Computed values

BEEF-vdW on rescaled rev-vdW-DF2 geometries predicts that N diffusing outward at the Si-terminated (112) surface of WSi2 (tetragonal) (4 N adatoms per cell (4.8 per nm²), the least tightly bound one going from its lowest-energy absorbed state 2.15–4.3 Å deep to the lowest-energy one up to 2.15 Å deep, the rest staying on the surface) (remark: not checked against measurements) has an overall classical barrier height (ZPE excluded) of 0.60 eV.
DFT-PBEsol gives the band of the rock of CH3 bonded to Si (mixed with the antisymmetric Si-C stretch of CH3 bonded to Si; the 2nd highest in wavenumber of 3 such; 2 modes per cell) at the reacting site after the step SiMe3Cl → SiMe3* + Cl* on clean monoclinic HfO2(-111) surface (computational cell 1.3 nm² in area) (remark: such values missed their lab check in r2SCAN+rVV10; the product may have lower forms) an intensity-weighted average harmonic wavenumber of 731 cm⁻¹.
DFT (r2SCAN) gives an O atom (neighbours Zn at 1.88 Å (which has 3 O), In at 2.01 Å (4 O), In at 2.08 Å (6 O); 2.96 Å from the defect) at an O vacancy holding one H (charge +1; as H on metal; the missing O was bonded to 1 In, 1 Ga and 1 Zn; nearest metals Ga at 1.9 Å, Zn at 2.2 Å, Zn at 2.7 Å, In at 3.0 Å and Ga at 3.7 Å) in amorphous multicomponent oxide with In, Ga and Zn cations in a mole ratio of 2:1:2 (remark: such values missed their lab check; a learned potential made the glass) a ¹⁷O C_Q of 5.16 MHz and an asymmetry parameter of the nuclear quadrupole interaction of 0.14.
LAK on r²SCAN geometries gives InGaZnO4 (R3m) containing 1.4×10²¹ cm⁻³ of P_Zn defects (11.1% of Zn sites) (layered Ga/Zn ordering, periodically repeated neutral impurities of Cs symmetry, r2SCAN lattice of the pure host crystal, spin-orbit coupling not included) (remark: not checked against measurements) a computed energy gap of the pure host crystal of 1.981 eV.
HSE06 ΔSCF on r²SCAN+rVV10 geometries predicts that a surface Zr atom (bonded to 6 O, and to Cl of the adsorbate; 1.6 Å below the adsorbate-free surface's top heavy atom; one of 2 alike) beside intact adsorbed BCl3 on OH-terminated m-ZrO2(-111) (4.5 bridging OH nm⁻²) (adsorbed at a surface density of 0.75 × 10¹⁴ per cm²) (remark: its lab check passed, but had no case like this; a bond of the surface opens; less sure for a transition metal in a compound) has a Zr 3d5/2 binding energy shift relative to the substrate peak of 0.21 eV.
RPBE on rescaled PBEsol geometries gives a (701) slab of Pt (platinum) (space group Fm-3m, #225) (non-reconstructed, misoriented from the (100) plane) (remark: not checked against measurements) a surface energy γ of 1.63 J m-2. As measured, Pt (Fm-3m) has a mean surface energy of 2.49 J/m² (by extrapolating the liquid's surface tension to 0 K).
hybrid DFT (HSE06) predicts that an O vacancy near the interface of SiO2 on Si3N4 (model 2) (0.6 Å into the amorphous SiO2 from interface 1, at a site bonded to 2 Si) (remark: one site in one model; this method missed its lab check) has a one third of the trace of the 29Si hyperfine tensor A, atom with the most spin, charge state -1 of -833.3 MHz.
PW6B95-D3(BJ)//ωB97X-D3(BJ) gives the product complex of the gas-phase ligand exchange TaH(CH3)3Cl + SiH4 → TaH2(CH3)3 + SiH3Cl (singlet) (remark: not checked against measurements) a H − H(separated reactants) at 298 K of 3.5 kJ mol⁻¹.
HISS + one-dimensional multiphonon theory with HSE06 coupling gives Ge on Si's site next to Hf on Si's site in beta-Si3N4 (space group P63/m) (net spin 0 μB at charge 0 and 1 μB at charge -1) (remark: one charge is never the lowest (negative U); the pair isn't bound at some charges; such values missed their lab check badly, and real capture can be far faster) an electron capture cross section by direct multiphonon emission at 300 K for the defect in charge state 0 of 1.2e-14 cm².
RPBE on rescaled rev-vdW-DF2 geometries predicts that Si-terminated C49-TiSi2(021) with subsurface interstitial P (axes a < c < b, 1.2 P atoms/nm², most stable site up to 2.37 Å deep) (remark: the same calculation in rev-vdW-DF2 missed its lab check on pure metals; the real surface would probably be partly covered by its own adatoms; a host atom moved far off its site; metastable, as a structure with a displaced host atom lies over 1 eV lower) has an E_abs = E(host + P) − E(host) − [E(PH3, gas) − 3/2 E(H2, gas)] of 2.80 eV and an E_rel with respect to P_ads of 3.72 eV.
hybrid DFT (HSE06) gives the Bi-C pair (Bi_{Si}–C_{Si}) in diamond cubic silicon (space group Fd-3m, #227) (lowest formation energy configuration for each q) a charge-state transition level (+/0) referenced to the VBM of 0.77 eV, a pressure coefficient of the (+1/0) transition level relative to the valence band maximum of 8 meV/GPa and a pressure derivative of the (+1/0) level depth below the conduction-band minimum of -26 meV/GPa.
ωB97X-D3(BJ) predicts that the gas-phase protolysis Ir(CH2CHCHCH2)Cp + CH3OH → Ir(CH2CHCHCH2)(CH3O) + CpH has a ΔS_rxn at 298 K and 1 bar of 27.0 J/(mol K) and a ZPE correction to ΔH_rxn of -3.5 kJ mol⁻¹.
ωB97X-D3(BJ) gives the reactant complex of the gas-phase ligand exchange Co(tmeda)Cl2 + SiH2I2 → Co(tmeda)ClI + SiH2ClI (quartet; tmeda: tetramethylethylenediamine) a relative entropy at 298 K and 1 bar (vs. separated reactants) of -170.3 J/(mol K), a total Hirshfeld charge of the reactant 1 fragment of 0.06 e and a sum of atomic spin populations over the first reactant of 2.99.
PBE0-D3(BJ)//ωB97X-D3(BJ) gives the gas-phase reaction Mo(MeCp)(CO)(NO) + SiH(OSiH3)3 → MoH(Si(OSiH3)3)(MeCp)(CO)(NO) (second reactant: a molecular model of a hydride; surface modeled: silica) (remark: not checked against measurements; the bond is only partly broken in the product) a ΔHr(T = 298 K) of -174.1 kJ mol⁻¹.
r²SCAN-D4/SMD//B3LYP-D4 predicts that the aqueous cleavage of the Ge-O bond of Ge(GeH3)3-OGeH3 (a cluster model of germanium's native oxide) by acid hydrolysis with H3O⁺ (3 further explicit waters, etchant at 1 mol/L, associative path) (remark: this method missed its lab check) has a Gibbs free energy of association of the separated reactants into the reactant complex at 25 °C of 14.9 kJ mol⁻¹, a ΔG(separated reactants → intermediate adduct) at 25 °C of 30.8 kJ mol⁻¹, a relative Gibbs energy of TS2 (Ge-O cleavage and H transfer, 25 °C, separated reactants = 0) of 25.9 kJ mol⁻¹ and a G(product complex) − G(separated reactants) at 25 °C of 21.1 kJ mol⁻¹.
HSE06 ΔSCF on r²SCAN+rVV10 geometries gives an Al atom (in C2H6Al; bonded to 2 C, and to 2 O of the surface) of reacted AlMe3 (split into C2H6Al (on O) and C2H6 (with CH3 from the slab, with no bond to the surface)) on α-cristobalite-type SiO2(101) with a surface OCH3 concentration of 4.9 × 10¹⁸ m⁻² (adsorbed at a surface density of 0.61 × 10¹⁴ per cm²) (remark: not checked against measurements; other products may be lower) an EB(Al 2p3/2) − EB(Al 2p3/2, Al bonded to 3 C in gaseous AlMe3) of -1.55 eV.
r²SCAN+rVV10//rev-vdW-DF2 predicts that OOH adsorbed on Rh(111) precovered with 11.9 O per nm² (1.01 nm² cell) (remark: the same calculation in rev-vdW-DF2 missed its lab check on clean surfaces; the layer rearranges into a higher form than its reference, and a lower one may exist; an adsorbed state may be short-lived; the slab's lower magnetic state isn't used) has an E_f (vs. H2O(g), H2(g)) of 3.92 eV.
LC-ωPBE-D3(BJ)/SMD//B3LYP-D4 predicts that aqueous-phase scission of the zinc–selenium bond in Zn(OH)(H2O)2-SeH (a molecular model for ZnSe) by HBr (via initial addition of the incoming ligand to the metal, 1 M etchant as a preformed complex, 3 added explicit waters) (remark: this method missed its lab check; the metal has fewer neighbors than in many solids, so may react far more easily than its film; the metal may hold too few waters; ωB97M-V's barriers on metals are below measured ones) has a ΔG‡ at 25 °C (maximum rise in G from the reactants or any prior minimum) of 56.6 kJ mol⁻¹ and a lg(k/s⁻¹) per bond from Eyring theory at 25 °C and c(preassociated etchant) = 1 mol/L of 2.9.
ωB97M-V/C-PCM//B3LYP-D4 predicts that H3O⁺-assisted hydrolysis of Sc(OH)F(H2O)–OSc(OH)2(H2O) (a cluster mimicking Sc2O3) at the Sc–O bond in water (extra explicit H2O: 3, etchant: 1 mol/L, reaction type: hydrolysis) (remark: this method missed its lab check; the change with temperature is unreliable; the metal has fewer neighbors than in many solids, so may react far more easily than its film; the metal may hold too few waters; ωB97M-V's barriers on metals are below measured ones; forms with a further bridge, which can be much lower, were left out) has a lg(k/s⁻¹) per bond from Eyring theory at 80 °C and c(etchant) = 1 mol/L of 5.7 and a lg(k/s⁻¹) per bond from Eyring theory at 160 °C and c(etchant) = 1 mol/L of 7.0.
ωB97M-V//PBE0-D3(BJ) predicts that the gas-phase reaction [Mg(SiH3)2]2 → 2 Mg(SiH3)2 (remark: not checked against measurements) has a Gibbs free energy of reaction at 500 K and 1 bar of 2 kJ mol⁻¹ and a Gibbs free energy of reaction at 700 K and 1 bar of -33 kJ mol⁻¹.
HSE06 on r²SCAN geometries gives an In atom (bonded to 4 O; to 5 O without the defect; 3.83 Å from the defect) at an O vacancy holding one H (charge +1; as H on metal; the missing O was bonded to 3 Ga; nearest metals Ga at 1.9 Å, Ga at 2.1 Å, Ga at 2.4 Å, Ga at 3.4 Å and Ga at 3.6 Å) in amorphous In-Ga oxide (In:Ga = 1:5) (remark: such values missed their lab check, which had only other elements; a learned potential made the glass; includes a lasting rearrangement of the glass; the sign means little, as η is near 1) a ¹¹⁵In nuclear quadrupole coupling constant (C_Q) of -352 MHz.
rev-vdW-DF2 gives the band of the in-plane vibration of H bonded to three Mo (mixed with the up-and-down vibration of H bonded to three Mo; the lower in wavenumber of 2 such; one mode per cell) at the reacting site before the step Et* + H* → C2H6 (earlier: C2H6 dissociates at a bond to H) on adsorbate-free Mo(110) (computational cell 1.1 nm² in area) (remark: not checked against measurements) an infrared intensity I⊥ (per cell, field perpendicular to the surface plane) of 0.5 km/mol.
rev-vdW-DF2 gives the reaction Al(CH3CH(CH2)CH3)F* → Al(CH3CH(CH2)CH3)* + F* on Al-terminated D023-ZrAl3(110) (remark: this method missed its lab check) an Ea from the adsorbed reactant of 0.41 eV.
HISS predicts that a vacancy of O in cubic Sc2O3 (space group Ia-3) (net spin 0 μB at charge 0 and 1 μB at charge -1) (remark: such values missed their lab check) has a vertical photoionization energy for electron emission from charge state -1 of 1.31 eV and a vertical emission energy for radiative hole capture at charge state -1 of 5.34 eV.
LAK ΔSCF on r²SCAN geometries gives an O atom (neighbours Ga at 1.84 Å (which has 4 O), In at 2.18 Å (6 O), In at 2.20 Å (5 O); 2.19 Å from the defect) at an O vacancy (charge +2; the missing O was bonded to 2 In and 1 Ga; nearest metals In at 2.0 Å, In at 2.1 Å, Ga at 2.4 Å, In at 2.9 Å and Ga at 3.4 Å) in amorphous In-Ga oxide (In:Ga = 2:1) (remark: not checked against measurements; a learned potential made the glass; includes a lasting rearrangement of the glass; without the cell's charged background, about 0.2 eV higher per unit of positive charge) a ΔBE(O 1s) relative to the O mean in the defect-free film of 0.24 eV.
DFT (r2SCAN) gives Bi on Ta's site in amorphous Cu50Ta50 (mean over sites) (remark: not checked against measurements; a learned potential made the glass; only 2 sites gave a value) a substitutional energy with respect to bulk bismuth and bulk tantalum of 1.29 eV.
r²SCAN + T-matrix and Boltzmann transport predicts that an Ir-on-Ge substitution (Ir_{Ge}) in zinc-blende Ge0.5Si0.5 (space group F-43m, #216) (ordered approximant, 1×10²⁶ neutral defects/m³, unpaired electrons per defect: 1) (remark: this method missed its lab check; leaves out scattering by the defect's spin or reorientation; the real, disordered material conducts heat much less well) has an average inverse relaxation time for phonon-defect scattering at 0.5 THz of 0.14 ns⁻¹, an average inverse relaxation time for phonon-defect scattering at 1 THz of 3.5 ns⁻¹, an average inverse relaxation time for phonon-defect scattering at 1.5 THz of 77 ns⁻¹, an average inverse relaxation time for phonon-defect scattering at 2 THz of 190 ns⁻¹, an average inverse relaxation time for phonon-defect scattering at 3 THz of 85 ns⁻¹ and an average inverse relaxation time for phonon-defect scattering at 4 THz of 68 ns⁻¹.
HSE06-D3(BJ)//r²SCAN+rVV10 gives the reaction Ge(HCOO)2* + HCOOH(g) → Ge(HCOO)3* + H* (on O) at a top Ge atom (originally bonded to 5 O) on clean (110) facet of rutile-structured GeO2 (periodic surface cell, 1.43 nm² in area) (remark: not checked against measurements; a state may be metastable; sensitive to the slab's thickness) a ligand uptake energy (negative = exothermic) of -0.91 eV.
r²SCAN with HSE06 band edges gives interstitial O (O_{i}) in YAl3N4 (space group Cm, #8) (ordered alloy) (remark: a lower state may be missing) an upper limit of the stable charge-state range of 2 e.
TASK on r²SCAN+rVV10 geometries predicts that 2H-stacked MoS2 (P63/mmc) in which fluorine substitutes for 1% of the sulfur atoms (impurity density 3.7×10²⁰ cm⁻³) (bulk van der Waals crystal, ordered neutral dopants, lattice fixed at undoped-host r2SCAN+rVV10 values, m (Cs) site, without spin-orbit coupling) (remark: not checked against measurements; another form is close in energy, and other methods may prefer it; one dopant per cell can't show mixed charge states) has a number of itinerant carriers in the host bands per dopant of 0.00.
hybrid DFT (HSE06) predicts that Si on Se's site in rhombohedral Bi2Se3 (space group R-3m) (on the 6c site with 3 Bi neighbours at a mean 2.85 Å) (remark: spin-orbit coupling matters here, and is left out; this method missed its lab check) has a charge-state transition level (4+/0) referenced to the VBM of 0.61 eV and a charge-state transition level (4+/0) under the CBM of 0.23 eV.
r²SCAN+rVV10 gives initially bare hexagonal La2O3(0001), after adsorbing 11.6 HCl per nm² (1.20 nm² cell) (remark: a rebuilt layer, which a real surface needn't reach) an average Bader charge, before surface modification, on surface O atoms that receive 1 added H of -1.40 e, a mean net atomic charge (Bader) after modification, surface O with 1 added H neighbours of -1.33 e, an initial mean bond distance to back-bonded La neighbours, intact bonds, for surface O that takes up 1 added H of 2.538 Å and a mean bond distance from surface O carrying 1 added H to its back-bonded La neighbors, intact bonds, after modification of 2.575 Å.